Task: estimate the r²SCAN+rVV10 result for H2O4U (Cmce, no. 64).
Answer: average volume per atom 10.5 Å^3/atom
Measurements on H2O4U (Pbca) find a volume of 12.59 Å³/atom (diffraction).

Task: estimate the r2SCAN result for ClH2O2Tb (P2_1/m, no. 11).
Answer: average volume per atom 11.9 Å^3/atom
In the lab, ClH2O2Tb (P21/m) shows a volume of 11.88 Å³/atom (140 K, diffraction).

Task: estimate the r²SCAN+rVV10 result for As2S5 (C2/c, no. 15).
Answer: average volume per atom 25.2 Å^3/atom

Q: What does r2SCAN give for In2PtYb (Cmcm, no. 63)?
A: The average volume per atom is 22.3 Å^3/atom.

Q: What does r2SCAN give for AuCr4InS8 (F-43m, no. 216)?
A: The average volume per atom is 19.0 Å^3/atom.

Q: What does r2SCAN give for CuMg3O4 (Cmmm, no. 65)?
A: The average volume per atom is 9.4 Å^3/atom.

Q: What does r2SCAN give for LaNaO8S2 (P-1, no. 2)?
A: The average volume per atom is 12.6 Å^3/atom.
As measured, it has a volume of 12.27 Å³/atom (diffraction).

Q: What does r2SCAN give for CCaO3 (P-1, no. 2)?
A: The average volume per atom is 12.0 Å^3/atom.
When it is measured, the volume is 11.35 Å³/atom (293 K, diffraction).

Task: estimate the r²SCAN+rVV10 result for Mg2Cd2TeSe3 (C2).
Answer: average volume per atom 28.7 Å^3/atom

Task: estimate the r²SCAN+U result for BaNiO5Pr2 (Immm, no. 71).
Answer: average volume per atom 15.2 Å^3/atom
In experiments on it, the volume is 14.85 Å³/atom (diffraction).

Task: estimate the r2SCAN result for AuInGeS3 (Cmcm).
Answer: average volume per atom 21.6 Å^3/atom

Task: estimate the r2SCAN result for O3PbSe (P2_1/m, no. 11).
Answer: average volume per atom 16.0 Å^3/atom
In the lab, it shows a volume of 16.00 Å³/atom (diffraction).